Simulation summary

K₂TiPoO₆ (space group No. 225) by PBEsol => bulk modulus 143 GPa
Sc2Ti2BiSb (space group I4mm) by SevenNet-l3i5 (machine-learned potential) => formation energy -0.56 eV per atom
Mo3InO9 (space group P6mm) by PBEsol+SOC => theoretical band gap 0.00 eV
SrMoS4 (space group I41/amd), +4.5% biaxial strain in the (001) plane, other dimensions held by PBEsol => hole mass (harmonic mean over directions) 1.952 m_e, energy relative to the unstrained cell 16.14 meV/atom, mean in-plane stress, positive in tension 1.844 GPa
Ru₃AlCo₃ (space group No. 160), -3.6% uniaxial strain along [0001] by BEEF-vdW (remark: not the ground state) => density of states within about 0.2 eV of the Fermi level 1.291 states/eV per atom, spin polarisation near the Fermi level -19.15 %, largest spin moment on one atom 1.563 μB
TaVMo (space group No. 74) by r2SCAN => longest distance from Mo to its first shell of neighbours 2.567 Å
Ti₄MoSe₈ (space group No. 12) by PET-OMat-S (machine-learned potential) => formation energy -1.01 eV per atom
ScNbO4 (space group Cmmm), +0.8% uniaxial strain along [100] by PBEsol => theoretical smallest direct gap 2.201 eV; vs experimental value: unstrained ScNbO4 (monoclinic wolframite-type, P2/c): band gap = 4.8 eV (powder, UV-vis diffuse reflectance)
Ca2V3O8 (space group C2/m), -0.75% biaxial strain in the (001) plane by SevenNet-l3i5 (machine-learned potential) => volume 12.4 Å³ per atom
Mo₂B (space group No. 162), on the lattice of Mo2C by PBEsol => density of states within about 0.2 eV of the Fermi level 0.487 states/eV per atom
K₃Na₂AuO₂Te (space group No. 115) by PBEsol => hole mass (harmonic mean over directions) 1.384 m_e, shear modulus (Hill average) 11.79 GPa, Young's modulus (Hill average) 30.94 GPa, elastic constant C11 47.14 GPa, elastic constant C12 13.32 GPa
Fe2Pt3Ni2 (space group Cm) by r2SCAN => lattice constant a 8.739 Å, lattice constant b 2.711 Å, lattice constant c 7.877 Å, density 14.53 g/cm³, mean distance to the nearest neighbour 2.542 Å, β of the conventional cell 94.08 °
Y₂ZnSb₄ (space group No. 115) by PBEsol => volume 25.3 Å³ per atom
V4Ni3 (space group P6/mmm) by BEEF-vdW => density of states within about 0.2 eV of the Fermi level 1.123 states/eV per atom
C₁₀H₄Br₂N₄S₄ (space group No. 14), at 4 GPa by rVV10 => volume 12.7 Å³ per atom; vs experimental value: C10H4Br2N4S4 (P21/c) at ambient pressure: volume = 15.41 Å³/atom (296 K, diffraction)
GdAgOSe (space group No. 129), +4.5% biaxial strain in the (001) plane by mBEEF => magnetic moment 1.75 μB per atom
orthorhombic CrI₂ by rVV10 => magnetic moment 1.33 μB per atom
HfIr₅Sn₄ (space group No. 123) by OFR2 => theoretical band gap 0.00 eV
rock salt InN by PBEsol => volume 12.6 Å³ per atom; vs experimental value: InN (P63mc): volume = 15.39 Å³/atom (diffraction)
MgHg₃Se₄ (space group No. 7) by PBEsol => formation energy -0.44 eV per atom
CeRu₂As₂ (space group No. 139) by PET-OMat-S (machine-learned potential) => volume 18.3 Å³ per atom
RuBi₄I₂ (space group No. 87) by rev-vdW-DF2 => formation energy -0.30 eV per atom
Ir5Cu (space group P4/mmm) by HSE06 => theoretical band gap 0.00 eV
BaCuBi (space group No. 194) by PBEsol+D3 (remark: doubtful: it includes the strain energy of another functional's geometry) => formation energy -0.52 eV per atom